At the HSE06@PBE level, Ga4Se3S [P3m1] (-1.5% biaxial strain in the (0001) plane) shows a calculated smallest direct gap of 2.071 eV. According to WC, B1 indium nitride has a Poisson's ratio (Hill average) of 0.244, a longitudinal speed of sound in a polycrystal of 6.136 km/s, a transverse speed of sound in a polycrystal of 3.572 km/s and an elastic Debye temperature of 503.9 K. In the lab, InN (P63mc) shows a Debye temperature of 660 K (298 K). At the r²SCAN+rVV10 level, Mo₈N₅ [P-4m2] shows a density of states within about 0.4 eV of the Fermi level of 0.573 states/eV per atom. According to MACE-MPA-0 (machine-learned potential), Ru₃IrO₈ [Cmmm] has a lowest optical phonon at the zone centre (negative if imaginary) of 142.7 cm⁻¹. At the MEAM (force field) level, monoclinic NiTi (-3% (010) biaxial strain) (remark: doubtful: it relaxed to a cell whose proportions differ from the given one's by over 8%) shows a lowest optical phonon at the zone centre (negative if imaginary) of 200.5 cm⁻¹. According to GW (G0W0 from PBE), zincblende sodium chloride has a calculated band gap of 7.98 eV. When NaCl (Fm-3m) is measured, the optical gap is 7.9 eV (lowest absorption peak). At the r²SCAN+rVV10 level, ordered InTe₀.₅Se₀.₅ [R3m] (remark: doubtful: it includes the strain energy of another functional's geometry) shows an energy of formation of -0.52 eV per atom. At the GW (G0W0 from PBE) level, AlOCl (aluminum oxychloride) [Pmmn] shows a calculated band gap of 8.71 eV. According to LDA, Fe₃PdPtNi [P3m1] has an energy of formation of 0.03 eV per atom. According to r²SCAN, Ga₅AlN₆ [R3] (-1.6% (0001) biaxial strain) has a lattice constant a of 5.409 Å, a lattice constant c of 15.60 Å, a density of 5.791 g/cm³, a mean distance to the nearest neighbour of 1.906 Å, a shortest distance from Al to its first shell of neighbours of 1.872 Å and a longest distance from Al to its first shell of neighbours of 1.895 Å. At the PET-OMAD-S (machine-learned potential) level, ZrSiC₂ [P6₃mc] (-3% (0001) biaxial strain) shows a volume of 12.7 Å³ per atom. According to GGA-PBE, ordered Sc₀.₅Ga₀.₂₅Al₀.₂₅N [R3m] (at 3 gigapascals) has a lattice constant a of 3.075 Å, a lattice constant c of 29.88 Å, a density of 4.941 g/cm³, a mean distance to the nearest neighbour of 2.150 Å, a shortest distance from Al to its first shell of neighbours of 2.102 Å and a longest distance from Al to its first shell of neighbours of 2.104 Å.